formula & symmetry & system & method & remark & result & experiment \\
\hline
Co$_2$MnSe$_6$ & C2/m, no. 12 & - & r2SCAN+rVV10 & - & net magnetic moment μ 0.31 μ_B/atom & - \\
Fe$_{11}$Si$_5$ & Pm$\bar{3}$m, no. 221 & Li replacing Si (site 2 of 3), site fraction 1/10 & r2SCAN+rVV10 & - & average DOS within approximately ±0.4 eV of the Fermi level 0.694 states/eV per atom; largest local magnetic moment (spin contribution) 2.713 μB & - \\
ordered AlP$_{0.2}$Sb$_{0.8}$ & I$\bar{4}$, no. 82 & (1 0 0) facet, thickness t = 9.5 Å & PBEsol & - & specific surface energy 0.94 J/m² & - \\
InCrO3 & R-3 & (0001) surface, 9.4 Å film & PBEsol & - & largest local magnetic moment (spin contribution) 2.459 μB & - \\
Li2ZrF6 & P-31m & - & PBEsol & - & cell volume per atom 11.1 Å³/atom & volume 11.12 Å³/atom (diffraction) \\
ordered In$_{0.375}$Ga$_{0.125}$Al$_{0.5}$N & R$\bar{3}$m, no. 166 & P replacing N (next to 6 Al), 3.12% P substitution & r2SCAN & - & theoretical largest spacing between adjacent energy levels near the Fermi level 1.513 eV; theoretical gap between the highest occupied and lowest unoccupied levels 1.513 eV & - \\
MgH$_4$O$_2$I$_2$ & C2/m, no. 12 & S replacing I, site fraction 1/6 & r2SCAN & - & total magnetic moment per cell 1 μB; largest local magnetic moment (spin contribution) 0.706 μB & - \\
silver aluminium oxide & P6$_3$/mmc, no. 194 & Cr replacing Ag, site fraction 1/8 & PBEsol+SOC & - & total magnetic moment per cell 4.99 μB; largest local magnetic moment (spin contribution) 3.833 μB; maximum absolute local orbital moment 0.016 μB & - \\
SnZn$_8$Cu$_4$ & C2/m, no. 12 & neutral Zn monovacancy (14-fold site), 26-atom simulation cell, with respect to the elemental phases & BEEF-vdW & doubtful: it includes the strain energy of another functional's geometry & energy of formation 0.40 eV & - \\
PtBa$_2$Si & Amm2, no. 38 & Sr replacing Ba (next to 6 Ba, 3 Pt and 4 Si), site fraction 1/16 & SevenNet-l3i5 (machine-learned potential) & doubtful: it relaxed to a cell whose proportions differ from the given one's by over 8% & ΔE$_{sub}$ 0.02 eV & - \\
Sr$_2$PAt & R$\bar{3}$m, no. 166 & S replacing P, site fraction 1/7 & r2SCAN & - & unit-cell parameter a 4.543 Å; length of lattice vector c 23.98 Å; ⟨d$_{NN}$⟩ (dopant site, 6-fold coordination) 3.076 Å; volumetric strain based on volume per atom -1.020 % & - \\
SnPd$_4$Sc$_2$Mg & R$\bar{3}$m, no. 166 & (11$\bar{2}$0) facet, thickness t = 6.8 Å & r2SCAN & - & average DOS within approximately ±0.2 eV of the Fermi level 0.493 states/eV per atom & - \\
In3Ga3SSe5 & Cm & sheet, 1 layer & mBEEF & doubtful: it includes the strain energy of another functional's geometry & ΔE$_f$ -0.57 eV per atom & - \\
Ti$_2$PbCaO$_6$ & Amm2, no. 38 & - & HSE06 & - & theoretical largest spacing between adjacent energy levels near the Fermi level 3.860 eV; theoretical gap between the highest occupied and lowest unoccupied levels 3.860 eV & - \\
ZnCu$_{11}$Y & P$\bar{1}$, no. 2 & neutral interstitial B atom, 26-atom simulation cell, with respect to the elemental phases & r2SCAN & - & energy of formation 1.24 eV & - \\
Co4Ni & Immm & - & PBEsol & - & average DOS within approximately ±0.2 eV of the Fermi level 1.095 states/eV per atom; degree of spin polarisation around E$_F$ -72.21 %; VRH shear modulus G 114.6 GPa; E$_{VRH}$ 296.7 GPa; largest local magnetic moment (spin contribution) 1.683 μB; Voigt-Reuss-Hill Poisson ratio ν$_{VRH}$ 0.294 & - \\
Sc2Ni2Zn & Immm & - & r2SCAN+rVV10 & - & ΔE$_f$ -0.50 eV per atom & - \\
Co2Ni8Zn & C2/m & (100) surface, 12.2 Å film & PBEsol & - & specific surface energy 3.06 J/m² & - \\
3R-moly disulfide & R3m, no. 160 & Bi replacing Mo, site fraction 1/12 & HSE06+D3(BJ) & - & theoretical gap between the highest occupied and lowest unoccupied levels 0.161 eV; total magnetic moment per cell 1 μB; largest local magnetic moment (spin contribution) 0.283 μB & - \\
Ru$_2$W & C2/c, no. 15 & - & optB88-vdW & - & average DOS within approximately ±0.4 eV of the Fermi level 0.819 states/eV per atom & - \\
Ru$_2$TaHf$_3$ & P4/mmm, no. 123 & neutral Hf monovacancy (8-fold site), 24-atom simulation cell, with respect to the elemental phases & PBEsol & - & energy of formation 4.58 eV & - \\
CoFCl & P2$_1$/m, no. 11 & - & r2SCAN & - & largest local magnetic moment (spin contribution) 2.632 μB & - \\
Ir$_4$Mg$_8$Sr & I4/mmm, no. 139 & neutral Mg interstitial, 52-atom host supercell & PBEsol & - & average DOS within approximately ±0.4 eV of the Fermi level 0.617 states/eV per atom & - \\
CuInTe2 & I-42d & Sc substituting for Cu, 1 in 8 & mBEEF & doubtful: the moment doesn't fit the electron count, so bands are partly filled on this k-mesh & total magnetic moment per cell 0.686 μB; largest local magnetic moment (spin contribution) 0.295 μB & - \\
CoRhLa$_6$ & R$\bar{3}$, no. 148 & (11$\bar{2}$0) facet, thickness t = 10.1 Å & r2SCAN & - & electron work function 2.50 eV & - \\
Ni$_5$PtCoFe & P4/mmm, no. 123 & neutral Fe monovacancy, 32-atom host supercell & N12 & - & average DOS within approximately ±0.4 eV of the Fermi level 1.281 states/eV per atom; degree of spin polarisation around E$_F$ -54.51 %; total magnetic moment per cell 27.45 μB; largest local magnetic moment (spin contribution) 2.699 μB & - \\
tantalum(IV) telluride & R3m, no. 160 & 2D sheet, N = 2 layers & HSE06+D3(BJ) & - & theoretical E$_g$ 0.00 eV & bulk TaTe2 (C2/m): band gap 0 eV (metallic, no gap) \\
La$_3$O$_8$ & P$\bar{3}$1m, no. 162 & - & OFR2 & - & average DOS within approximately ±0.4 eV of the Fermi level 1.584 states/eV per atom & - \\
pentatungsten trisilicide & C2/c, no. 15 & - & BEEF-vdW & - & average DOS within approximately ±0.4 eV of the Fermi level 0.597 states/eV per atom & - \\
Nb$_2$TaTiN$_4$ & P4mm, no. 99 & (1 1 0) facet, thickness t = 4.3 Å & r2SCAN+D3(BJ)-ATM & - & specific surface energy 1.62 J/m² & - \\
V$_4$Cu$_3$NaO$_{12}$ & Im$\bar{3}$, no. 204 & Ni replacing Cu, site fraction 1/6 & r2SCAN & - & unit-cell parameter a 7.224 Å; ⟨d$_{NN}$⟩ (dopant site, 4-fold coordination) 1.955 Å; volumetric strain based on volume per atom 0.680 % & - \\
carborundum & P3m1, no. 156 & Cl replacing C (site 2 of 5), site fraction 1/20 & PBEsol & doubtful: the cell, or its vacuum, may be too small for this result & ΔE$_{sub}$ 3.89 eV & - \\